compound & space group & system & method & result & expt. \\
\hline
tetragonal Ba3Bi3Mg2 & P-4m2 & at 4.5 gigapascals & DFT (PBE) & lattice parameter along the a axis 4.823 Å; lattice parameter c 11.52 Å; calculated density 6.740 g cm⁻³; average nearest-neighbour interatomic distance 3.384 Å; shortest Ba nearest-neighbour distance 3.300 Å; distance from barium to the furthest atom in its first coordination sphere 3.556 Å & - \\
cubic Cs2F6MoNa & Fm-3m & -2.4% (111) biaxial strain & DFT (PBE) & lattice parameter along the a axis 8.911 Å; calculated density 4.687 g cm⁻³; average nearest-neighbour interatomic distance 2.314 Å; shortest Mo nearest-neighbour distance 2.078 Å; distance from molybdenum to the furthest atom in its first coordination sphere 2.078 Å; out-of-plane strain ε⊥ for the (111) orientation 1.808 % & - \\
monoclinic Ag2CrO18Ta6 & C2/m & - & PBE+U & lattice parameter along the a axis 13.14 Å; unit-cell parameter b 7.584 Å; lattice parameter c 8.310 Å; β angle of the conventional unit cell 90.30 degrees & - \\
Hf3NbO8 & P-4m2 & -1.6% biaxial strain in the (110) plane & DFT (r2SCAN) & lattice parameter along the a axis 3.544 Å; lattice parameter c 10.11 Å; calculated density 9.895 g cm⁻³; average nearest-neighbour interatomic distance 2.047 Å; shortest Nb nearest-neighbour distance 2.034 Å; distance from niobium to the furthest atom in its first coordination sphere 2.034 Å & - \\
orthorhombic Mo2Si6W & C222 & uniaxial strain ε = +1.6% along [010] & DFT (PBEsol) & lattice parameter along the a axis 4.575 Å; unit-cell parameter b 8.057 Å; lattice parameter c 6.558 Å; calculated density 7.478 g cm⁻³; average nearest-neighbour interatomic distance 2.554 Å; shortest Mo nearest-neighbour distance 2.561 Å & - \\
rhombohedral zinc germanium dinitride & R3m & -0.8% (0001) biaxial strain & DFT-LDA & lattice parameter along the a axis 3.132 Å; lattice parameter c 15.67 Å; calculated density 6.214 g cm⁻³; average nearest-neighbour interatomic distance 1.854 Å; shortest Ge nearest-neighbour distance 1.767 Å; distance from germanium to the furthest atom in its first coordination sphere 1.945 Å & - \\
tetragonal ordered KTa0.5Nb0.5O3 & P4mm & - & DFT (PBE) & lattice parameter along the a axis 4.011 Å; lattice parameter c 8.220 Å; calculated density 5.625 g cm⁻³; average nearest-neighbour interatomic distance 2.119 Å; shortest Nb nearest-neighbour distance 1.877 Å; distance from niobium to the furthest atom in its first coordination sphere 2.231 Å & - \\
Ti5Al2C3 & R-3m & - & DFT (PBEsol) & lattice parameter along the a axis 3.047 Å; lattice parameter c 48.18 Å; calculated density 4.236 g cm⁻³; average nearest-neighbour interatomic distance 2.243 Å; shortest C nearest-neighbour distance 2.058 Å; distance from carbon to the furthest atom in its first coordination sphere 2.176 Å & a = 3.064, c = 48.23 Å (powder, X-ray diffraction) \\
rhombohedral F2LuSe2Y & R-3m & +0.8% (0001) biaxial strain & DFT (PBE) & lattice parameter along the a axis 4.070 Å; lattice parameter c 26.64 Å; calculated density 5.994 g cm⁻³; average nearest-neighbour interatomic distance 2.592 Å; shortest F nearest-neighbour distance 2.371 Å; distance from fluorine to the furthest atom in its first coordination sphere 2.434 Å & - \\
cubic K3O12W4 & Im-3m & at 16 gigapascals & DFT (PBEsol) & lattice parameter along the a axis 7.615 Å; calculated density 7.856 g cm⁻³; average nearest-neighbour interatomic distance 2.027 Å; shortest O nearest-neighbour distance 1.904 Å; distance from oxygen to the furthest atom in its first coordination sphere 1.904 Å; (V − V0)/V0 -5.952 % & - \\
monoclinic N2OTiZr & Cm & uniaxial strain ε = +1.6% along [100] & DFT (PBEsol) & lattice parameter along the a axis 13.33 Å; unit-cell parameter b 3.159 Å; lattice parameter c 7.940 Å; calculated density 5.590 g cm⁻³; average nearest-neighbour interatomic distance 2.035 Å; shortest Zr nearest-neighbour distance 2.087 Å & - \\
SnGe9 & Imm2 & +1.5% uniaxial strain along [100] & DFT (PBEsol) & lattice parameter along the a axis 4.142 Å; unit-cell parameter b 20.39 Å; lattice parameter c 5.735 Å; calculated density 5.295 g cm⁻³; average nearest-neighbour interatomic distance 2.479 Å; shortest Ge nearest-neighbour distance 2.463 Å & - \\
orthorhombic F10LiMnTi2 & Fdd2 & - & PBE+U & lattice parameter along the a axis 13.44 Å; unit-cell parameter b 15.31 Å; lattice parameter c 7.750 Å & - \\
orthorhombic Cr3GeHo3Si5 & Imm2 & - & DFT (PBE) & lattice parameter along the a axis 8.180 Å; unit-cell parameter b 18.50 Å; lattice parameter c 5.322 Å & - \\
orthorhombic MgGeN2 & Pna21 & - & DFT (PBEsol) & lattice parameter along the a axis 5.499 Å; unit-cell parameter b 6.620 Å; lattice parameter c 5.174 Å; calculated density 4.407 g cm⁻³; average nearest-neighbour interatomic distance 1.913 Å; shortest Ge nearest-neighbour distance 1.853 Å & a = 5.494, b = 6.611, c = 5.166 Å (wurtzite-derived orthorhombic, powder, on the paper's own axes), density 4.41 g/cm³ (X-ray density, X-ray powder diffraction) \\
rhombohedral AsO8PPb3 & R3m & - & DFT-LDA & lattice parameter along the a axis 5.487 Å; lattice parameter c 20.02 Å; calculated density 8.163 g cm⁻³; average nearest-neighbour interatomic distance 1.804 Å; shortest O nearest-neighbour distance 1.542 Å; distance from oxygen to the furthest atom in its first coordination sphere 1.704 Å & - \\
lanarkite-type lead oxymolybdate & - & - & DFT (r2SCAN) & lattice parameter along the a axis 14.26 Å; unit-cell parameter b 5.818 Å; lattice parameter c 7.358 Å; calculated density 7.006 g cm⁻³; average nearest-neighbour interatomic distance 1.972 Å; β angle of the conventional unit cell 113.5 degrees & a = 14.222, b = 5.785, c = 7.326 Å (single crystal, single-crystal X-ray diffraction, on the paper's own axes), density 7.1 g/cm³ (single crystal) \\
monoclinic ordered In0.4Ga0.6N & C2 & uniaxial strain ε = -3% along [010] & DFT (PBEsol) & lattice parameter along the a axis 10.54 Å; unit-cell parameter b 4.556 Å; lattice parameter c 7.463 Å; calculated density 6.623 g cm⁻³; average nearest-neighbour interatomic distance 1.987 Å; shortest Ga nearest-neighbour distance 1.943 Å & - \\
AlBN2 & P3m1 & at 8 GPa & rev-vdW-DF2 & lattice parameter along the a axis 2.757 Å; lattice parameter c 13.82 Å; calculated density 3.605 g cm⁻³; average nearest-neighbour interatomic distance 1.656 Å; shortest Al nearest-neighbour distance 1.793 Å; distance from aluminum to the furthest atom in its first coordination sphere 1.861 Å & - \\
BiRuO3 & R3c & +0.5% biaxial strain in the (0001) plane & DFT (PBE) & lattice parameter along the a axis 5.824 Å; lattice parameter c 12.65 Å; calculated density 9.596 g cm⁻³; average nearest-neighbour interatomic distance 2.134 Å; shortest O nearest-neighbour distance 2.070 Å; distance from oxygen to the furthest atom in its first coordination sphere 2.084 Å & - \\
trigonal AuCl3In2 & P-3m1 & - & DFT (PBEsol) & lattice parameter along the a axis 4.220 Å; lattice parameter c 10.18 Å; calculated density 5.638 g cm⁻³; average nearest-neighbour interatomic distance 2.920 Å; shortest In nearest-neighbour distance 3.076 Å; distance from indium to the furthest atom in its first coordination sphere 3.109 Å & - \\
trigonal Al2LuO6Y & P-3m1 & +2% (0001) biaxial strain & DFT (PBE) & lattice parameter along the a axis 3.487 Å; lattice parameter c 11.25 Å; calculated density 5.801 g cm⁻³; average nearest-neighbour interatomic distance 1.939 Å; shortest O nearest-neighbour distance 1.808 Å; distance from oxygen to the furthest atom in its first coordination sphere 2.013 Å & - \\
Y2CoOsO7 & Imma & - & PBE+U & lattice parameter along the a axis 7.123 Å; unit-cell parameter b 7.280 Å; lattice parameter c 10.24 Å & - \\
Na2Ge2Se5 & Cmcm & - & DFT (PBEsol) & lattice parameter along the a axis 13.32 Å; unit-cell parameter b 13.38 Å; lattice parameter c 10.98 Å; calculated density 3.980 g cm⁻³; average nearest-neighbour interatomic distance 2.491 Å; shortest Se nearest-neighbour distance 2.304 Å & a = 13.507, b = 13.363, c = 11.034 Å (diffraction, on the paper's own axes); Na2Ge2Se5 (orthorhombic, first modification): density 4.071 g/cm³ (X-ray density) \\
monoclinic O7ScSi2Y & C2 & 100% unlike-species pairs, C2 ordering & DFT (r2SCAN) & lattice parameter along the a axis 6.716 Å; unit-cell parameter b 8.678 Å; lattice parameter c 4.684 Å; calculated density 3.752 g cm⁻³; average nearest-neighbour interatomic distance 1.724 Å & - \\
rhombohedral Cd3MgSe7Zn3 & R3m & - & DFT (PBEsol) & lattice parameter along the a axis 4.134 Å; lattice parameter c 71.57 Å; calculated density 5.223 g cm⁻³; average nearest-neighbour interatomic distance 2.498 Å & - \\
hexagonal HfMoN2 & P-6m2 & - & DFT (PBEsol) & lattice parameter along the a axis 2.975 Å; lattice parameter c 5.514 Å; calculated density 11.88 g cm⁻³; average nearest-neighbour interatomic distance 2.180 Å; shortest Mo nearest-neighbour distance 2.156 Å; distance from molybdenum to the furthest atom in its first coordination sphere 2.156 Å & - \\
trigonal S4SnV & P3m1 & antiferromagnetic order between adjacent (0001) planes & PBE+D3(BJ) & lattice parameter along the a axis 3.472 Å; lattice parameter c 11.41 Å; calculated density 4.155 g cm⁻³; average nearest-neighbour interatomic distance 2.469 Å & - \\
monoclinic GeO4Sn2Zn & Cm & - & DFT (PBE) & lattice parameter along the a axis 5.491 Å; unit-cell parameter b 5.458 Å; lattice parameter c 9.426 Å; calculated density 5.343 g cm⁻³; average nearest-neighbour interatomic distance 2.055 Å; β angle of the conventional unit cell 104.8 degrees & - \\
Pb2SbBr & P3m1 & -0.75% biaxial strain in the (0001) plane & DFT (r2SCAN) & lattice parameter along the a axis 4.505 Å; lattice parameter c 8.771 Å; calculated density 6.637 g cm⁻³; average nearest-neighbour interatomic distance 3.087 Å; shortest Br nearest-neighbour distance 3.122 Å; distance from bromine to the furthest atom in its first coordination sphere 3.567 Å & - \\
tetragonal CrHgOsZn & P4mm & at 8 gigapascals & DFT (PBEsol) & lattice parameter along the a axis 3.189 Å; lattice parameter c 5.734 Å; calculated density 14.47 g cm⁻³; average nearest-neighbour interatomic distance 2.568 Å; mean distance between the osmium site and the 9 closest atoms 2.666 Å & - \\
trigonal Al3AsP2 & P3m1 & uniaxial strain ε = +0.75% along [1-100] & DFT (PBE) & lattice parameter along the a axis 3.957 Å; lattice parameter c 19.39 Å; calculated density 2.765 g cm⁻³; average nearest-neighbour interatomic distance 2.408 Å; shortest As nearest-neighbour distance 2.441 Å; distance from arsenic to the furthest atom in its first coordination sphere 2.483 Å & - \\